* Ag3InPd3Sb [Imm2, orthorhombic], (010)-plane biaxial strain: +2.4%: r2SCAN a-axis length 4.905 angstrom, unit-cell edge length b 4.687 angstrom, length of lattice vector c 12.53 angstrom, density ρ 10.14 g/cm³, ⟨dNN⟩ 2.764 angstrom, shortest center-to-vertex distance in the Pd coordination polyhedron 2.714 angstrom
* Th4N2Bi2SO [C222], +1% biaxial strain in the (100) plane: HSE06 a-axis length 5.896 angstrom, unit-cell edge length b 13.35 angstrom, length of lattice vector c 5.992 angstrom, density ρ 10.01 g/cm³, ⟨dNN⟩ 2.623 angstrom, shortest center-to-vertex distance in the N coordination polyhedron 2.464 angstrom
* Ca2O8Ru3 [C2/m, monoclinic]: PBEsol a-axis length 11.18 angstrom, unit-cell edge length b 5.647 angstrom, length of lattice vector c 5.364 angstrom, density ρ 5.389 g/cm³, ⟨dNN⟩ 2.017 angstrom, β (conventional cell) 111.5 °
* Cl2Cs2F4Hf [C2/m, monoclinic]: PBEsol a-axis length 12.66 angstrom, unit-cell edge length b 6.478 angstrom, length of lattice vector c 5.415 angstrom, density ρ 4.430 g/cm³, ⟨dNN⟩ 2.331 angstrom, β (conventional cell) 93.48 °
* Co2WZn [P4/mmm, tetragonal], (001)-plane biaxial strain: -2.4%: r2SCAN a-axis length 2.637 angstrom, length of lattice vector c 6.846 angstrom, density ρ 12.80 g/cm³, ⟨dNN⟩ 2.511 angstrom, shortest center-to-vertex distance in the Zn coordination polyhedron 2.490 angstrom, distance from Zn to its farthest first-shell neighbor 2.637 angstrom
* Cu2FrLiNa2P2 [C2/m, monoclinic], pressurized to 1 GPa: PBEsol a-axis length 9.150 angstrom, unit-cell edge length b 5.302 angstrom, length of lattice vector c 7.728 angstrom, density ρ 4.383 g/cm³, ⟨dNN⟩ 2.607 angstrom, shortest center-to-vertex distance in the P coordination polyhedron 2.215 angstrom
* bismuthinite (bismuth sulfide), (100)-plane biaxial strain: +1.5%: r2SCAN+D3(BJ) a-axis length 11.20 angstrom, unit-cell edge length b 4.041 angstrom, length of lattice vector c 11.23 angstrom, density ρ 6.713 g/cm³, ⟨dNN⟩ 2.648 angstrom, shortest center-to-vertex distance in the S coordination polyhedron 2.593 angstrom; vs expt.: Bi2S3 (Pnma): a = 11.269, b = 3.972, c = 11.129 Å (diffraction, on the paper's own axes); unstrained Bi2S3 (bismuthinite, Pnma): density 6.808 g/cm³ (299 K, X-ray cell volume)
* Al2BN2P [P3m1, trigonal]: r2SCAN a-axis length 3.160 angstrom, length of lattice vector c 15.59 angstrom, density ρ 3.048 g/cm³, ⟨dNN⟩ 1.838 angstrom